DFT results

Within r2SCAN, Zn₄CdO₅ [Cmc2₁] is found to have an average volume per atom of 12 Å3/atom.

Within r2SCAN, PdHf2O5 [P1] is found to have an average volume per atom of 12 Å3/atom.

RhAg₂SiSe₅ [P2₁/m] was studied in r2SCAN+rVV10, where its average volume per atom equals 23 Å3/atom.

Within r2SCAN, Fe₂Zn₃Ba₄Ge₃O₁₆ [P2₁] is found to have an average volume per atom of 15 Å3/atom.

Within r2SCAN, Co₉Ta₂Ti [P6₃/mmc] (NM calculation) is found to have an average volume per atom of 11 Å3/atom.

In the lab, SnCu3 (Cmcm) shows a volume of 14.29 Å³/atom (293 K, diffraction). SnCu₃ [Cmcm] was studied in r2SCAN, where its average volume per atom equals 14 Å3/atom.

InZnCu [Imma] was studied in r2SCAN+rVV10, where its average volume per atom equals 16 Å3/atom.

CuSrC [P1̄] was studied in r2SCAN, where its average volume per atom equals 18 Å3/atom.

Within r2SCAN+rVV10, Nd₃Li₃Sb₄ [I4̄3d] is found to have an average volume per atom of 24 Å3/atom.

YPSe₃ [P1̄] was studied in r2SCAN+rVV10, where its average volume per atom equals 25 Å3/atom.

Ga₃Sr₂Si₄ [Ibam] was studied in r2SCAN, where its average volume per atom equals 22 Å3/atom.

Within r2SCAN, ScGa2N3 [Imm2] is found to have an average volume per atom of 12 Å3/atom.

Mn₅CP₂ [C2/m] was studied in r2SCAN+rVV10, where its average volume per atom equals 11 Å3/atom.

Within r2SCAN, Hf₆Ge [Cm] (NM calculation) is found to have an average volume per atom of 21 Å3/atom.

Within r2SCAN, Ba2YO4 [I4/mmm] is found to have an average volume per atom of 18 Å3/atom.

Within r2SCAN+U, Fe7(BF4)2F19 [R-3] is found to have an average volume per atom of 13 Å3/atom.